Computed values

## AgCuBr2 (space group P3m1, no. 156)
GFN1-xTB (tight binding) results
electron band mass: 0.51 m_0

## CdMnSeTe (space group Cm, no. 8), -0.5% biaxial strain in the (001) plane
PBEsol results
net spin moment: 1.25 μB/atom

## BaAl4 (space group I4/mmm, no. 139), +1.5% biaxial strain in the (001) plane
PET-MAD-S 1.6 (machine-learned potential) results
minimum optical phonon frequency ω_min at the Γ point (imaginary modes negative): 96.07 1/cm

## strontium titanate (SrTiO3) (space group R3m, no. 160)
PBEsol results
remark: doubtful
ε(0): 391.1
measured: SrTiO3 (Pm-3m): static permittivity 300 (microwave)

## manganese dioxide (MnO2) (space group P42nm, no. 102), -0.5% uniaxial strain along [110]
r2SCAN results
net spin moment: 0.00 μB/atom

## TaW2 (space group I4/mmm)
EAM (force field) results
average volume per atom: 16.4 A^3/atom

## Pb4SSe3 (space group P4/mmm), -1.5% uniaxial strain along [001]
PBEsol results
unit-cell parameter a: 4.283 Å
lattice parameter c: 11.96 Å
ρ_calc: 8.310 g cm⁻³
mean NN distance: 2.969 Å
shortest Pb nearest-neighbour distance: 2.930 Å
distance from Pb to its farthest first-shell neighbor: 3.049 Å

## In3Ga2P5 (space group R3m, no. 160), -4.5% biaxial strain in the (0001) plane
r2SCAN+D3(BJ) results
calculated E_g (direct): 1.088 eV

## CaAl2HfO6 (space group P4/mmm)
PBEsol results
electron band mass: 0.55 m_0

## InGaSSe, sheet, +4.8% uniaxial strain in its plane, at right angles to a shortest lattice vector
PBE results
calculated band-gap energy: 1.15 eV

## HfZr2O6 (space group Immm, no. 71), at 4.5 GPa
PBEsol results
distance from Zr to its farthest first-shell neighbor: 2.184 Å
volume change: -1.652 %

## ZrSi5N8 (space group I-4, no. 82), -1.5% biaxial strain in the (001) plane
HSE06@PBE results
calculated E_g (direct): 4.851 eV

## SnC (space group P63mc)
PBEsol results
average volume per atom: 15.9 A^3/atom

## Mg5AgAuZn5 (space group Pm, no. 6), -1% biaxial strain in the (010) plane
PBEsol results
unit-cell parameter a: 5.106 Å
b: 3.041 Å
lattice parameter c: 13.55 Å
ρ_calc: 5.943 g cm⁻³
mean NN distance: 2.751 Å
shortest Zn nearest-neighbour distance: 2.664 Å

## Ho3Mn5Au4Cu2 (space group Pmmn, no. 59)
PBE results
E_f: -0.14 eV atom⁻¹

## hafnium ditelluride (HfTe2), 2D sheet, +3% biaxial strain in its plane
PW91 results
remark: without LO-TO splitting
highest-frequency Γ mode without LO–TO splitting: 167 1/cm

## Mn3Fe3Cd2 (space group P-6m2, no. 187)
LDA results
density of states within about 0.2 eV of the Fermi energy: 1.138 states/eV per atom
spin polarization around the Fermi energy: 59.63 %
largest local magnetic moment (spin contribution): 1.736 μ_B

## Ba2ZrTiO6 (space group P4/mmm, no. 123), +1.5% uniaxial strain along [001]
PBEsol results
remark: doubtful
electron band mass: 0.63 m_0

## Al5GaN4As2 (space group P31m, no. 157)
SevenNet-0 (machine-learned potential) results
Voigt–Reuss–Hill shear modulus: 35.58 GPa
Young's modulus E in the Hill approximation: 95.00 GPa
elastic stiffness coefficient c11: 146.6 GPa
elastic stiffness coefficient c12: 81.00 GPa
elastic stiffness coefficient c13: 67.85 GPa
elastic stiffness coefficient c33: 138.9 GPa

## rhombohedral BaTiO3 (space group R3m), -3% uniaxial strain along [0001]
PW91 results
calculated E_g (direct): 2.700 eV
measured: unstrained BaTiO3 (tetragonal, P4mm): smallest direct gap 3.05 eV (single crystal, 298 K, from k^2 extrapolation, optical absorption edge)

## CsKAgInCl6 (space group P4/nmm, no. 129)
PET-MAD-S 1.6 (machine-learned potential) results
average volume per atom: 28.4 A^3/atom

## FePtPdNi (space group P2/m, no. 10), +4.5% uniaxial strain along [100]
PET-OMat-S (machine-learned potential) results
average volume per atom: 13.3 A^3/atom

## Pd3Ni5 (space group Pm, no. 6), -2.4% biaxial strain in the (001) plane
AM05 results
calculated band-gap energy: 0.00 eV

## InGaSe3 (space group I4/mcm, no. 140)
PBEsol results
density of states within about 0.2 eV of the Fermi energy: 0.554 states/eV per atom

## HfTiNb2N4 (space group P2/m, no. 10), -1.5% biaxial strain in the (001) plane
r2SCAN results
distance from Hf to its farthest first-shell neighbor: 2.169 Å
ε_⊥ (normal to the (001) plane): 1.432 %

## Al3PAs2 (space group P3m1), +1.5% shear strain between [11-20] and [0001]
SevenNet-0 (machine-learned potential) results
ΔE vs. the undeformed cell: 0.503 meV/atom
shear stress component: 0.476 GPa

## chalcopyrite silver aluminum sulfide
r2SCAN results
average volume per atom: 21.2 A^3/atom
measured: volume 20.80 Å³/atom (diffraction)

## CdSnS2 (space group R-3m, no. 166)
PBE0 results
calculated E_g (direct): 1.817 eV

## tetragonal dimolybdenum nitride
LDA results
density of states within about 0.2 eV of the Fermi energy: 0.661 states/eV per atom

## WMo3S4Se4 (space group P3m1, no. 156), +1% biaxial strain in the (0001) plane
r2SCAN+D3(BJ) results
electron band mass: 0.57 m_0

## MgCd3Zn2Te6 (space group P3m1, no. 156), +2% biaxial strain in the (0001) plane
PBE0@PBE results
calculated band-gap energy: 2.43 eV

## paraelectric strontium bismuth tantalate (space group I4/mmm, no. 139)
r2SCAN results
hole effective mass m_h* harmonically averaged over directions: 1.621 m_0